According to PET-OMAD-S (machine-learned potential), Ta6PtAg [No. 200] (remark: without LO-TO splitting) has an ω_max(Γ) of 240 1/cm.
According to PBEsol, Mg4CdSSe4 [Imm2] (remark: without LO-TO splitting) has an ω_max(Γ) of 348 1/cm.
According to PET-OMAD-S (machine-learned potential), Ga5P3Se3 [No. 25] (remark: without LO-TO splitting) has an ω_max(Γ) of 376 1/cm.
According to r2SCAN, delafossite copper aluminum dioxide [No. 166] (+1.6% strain along [11-20], no Poisson relaxation) (remark: without LO-TO splitting) has an ω_max(Γ) of 763 1/cm. When unstrained CuAlO2 (delafossite, R-3m) is measured, the highest zone-centre phonon is 767 cm⁻¹ (powder, Raman spectroscopy).
At the rVV10 level, SnPtS2Se2 [No. 164] ((0001) in-plane biaxial strain of -2%) (remark: without LO-TO splitting) shows an ω_max(Γ) of 319 1/cm.
According to PET-MAD-S 1.6 (machine-learned potential), WGa [No. 63] (remark: without LO-TO splitting) has an ω_max(Γ) of 271 1/cm.
At the r2SCAN level, CaAuCd3 [No. 107] (remark: without LO-TO splitting) shows an ω_max(Γ) of 157 1/cm.
According to rVV10, dehydroxylated pyrophyllite (Al2Si4O11) (ε_[010] = +0.75%, uniaxial) (remark: without LO-TO splitting) has an ω_max(Γ) of 1074 1/cm.
According to r²SCAN+D3(BJ), In5GaSe3S3 [P3m1] (+2.25% biaxial strain in the (0001) plane, other dimensions held) (remark: without LO-TO splitting) has an ω_max(Γ) of 273 1/cm.
At the r²SCAN+D3(BJ) level, Sr2SnI6 [No. 12] (remark: without LO-TO splitting) shows an ω_max(Γ) of 146 1/cm.
At the optB88-vdW level, MgRhAgGa [F-43m] (remark: without LO-TO splitting) shows an ω_max(Γ) of 279 1/cm.
At the PBEsol level, KTlS [No. 156] (remark: without LO-TO splitting) shows an ω_max(Γ) of 216 1/cm.